Computed values

Task: estimate the GGA-PBEsol result for Sc₂YLuO₆ (P4/mmm) (in the unit cell of LaYSc₂O₆).
Answer: mean distance to the nearest neighbour 2.162 Å and mean distance from the Lu site to its 12 nearest neighbours 2.817 Å

Q: What does GGA-PBEsol give for Ni₂PdPtGe₄ (Pm) (biaxial ε∥ = -1%, (001) plane)?
A: The calculated band gap is 0.0 eV.

Q: What does rev-vdW-DF2 give for ScGe2SbTe5 (P3m1) (-3% biaxial strain in the (0001) plane)?
A: The lattice constant a is 4.087 Å, the lattice constant c is 17.47 Å, the density is 6.240 g/cm³, the mean distance to the nearest neighbour is 2.901 Å, the shortest distance from Te to its first shell of neighbours is 2.862 Å and the longest distance from Te to its first shell of neighbours is 3.254 Å.

Task: estimate the r2SCAN+D3(BJ) result for vanadium(III) oxide chloride (VOCl) (Pmmn) (-2.4% equibiaxial strain in (001), other strain components zero).
Answer: mean distance to the nearest neighbour 2.073 Å, shortest distance from Cl to its first shell of neighbours 2.349 Å and longest distance from Cl to its first shell of neighbours 2.349 Å

Q: What does B3PW91 give for WMoSe2Te2 (P-6m2) (+1.5% biaxial strain in the (0001) plane, other dimensions held) (remark: doubtful: the step to a band edge, which was taken from another method's bands, may not hold here)?
A: The calculated smallest direct gap is 0.977 eV.

Task: estimate the r²SCAN result for HfTeO₄ (Cmmm) (remark: doubtful: it includes the strain energy of another functional's geometry).
Answer: formation energy -2.2 eV per atom

Q: What does HSE06@PBE give for GeSi3 (P-4m2) (+2% biaxial strain in the (100) plane)?
A: The calculated smallest direct gap is 1.017 eV.

Q: What does r2SCAN+D4 give for NaInBr4 (P3m1) (-1.5% uniaxial strain along [11-20])?
A: The volume is 27 Å³ per atom.
As measured, unstrained NaInBr4 (P212121) has a volume of 32.80 Å³/atom (diffraction).

Q: What does GGA-PBEsol give for a nanosheet of Ge₂SSe (remark: without LO-TO splitting)?
A: The highest zone-center phonon frequency is 312 cm⁻¹.

Task: estimate the GGA-PBE result for WCrN₂ (P3̄m1) (+2% axial strain along [0001] at fixed cross-section) (remark: doubtful).
Answer: density of states within about 0.2 eV of the Fermi level 0.671 states/eV per atom, mean Fermi velocity 4.553 10⁵ m/s, energy relative to the unstrained cell 8.622 meV/atom and uniaxial stress, positive in tension 14.74 GPa

Q: What does GGA-PBEsol give for Ru₃VZr₂Si₃ (Amm2)?
A: The density of states within about 0.2 eV of the Fermi level is 0.630 states/eV per atom, the spin polarisation near the Fermi level is 13.51 % and the largest spin moment on one atom is 0.841 μB.

Task: estimate the r²SCAN result for Sc2GeSnO7 (Cm).
Answer: mean electron effective mass 0.52 electron masses